DFT results

MgCd3B4O10 [No. 1] | r2SCANh | calculated band gap 4.0 eV
rock salt CdSe | r²SCAN | calculated band gap 0.0 eV; vs expt.: CdSe (hexagonal, P63mc): band gap 1.7 eV
sodium cobalt fluoride (NaCoF3) [No. 9] | GGA-PBE | calculated band gap 1.2 eV
barium vanadium oxide (Ba3V2O8) [No. 166] | HSE | calculated band gap 5.4 eV; vs expt.: band gap 3.8 eV (powder, diffuse reflectance)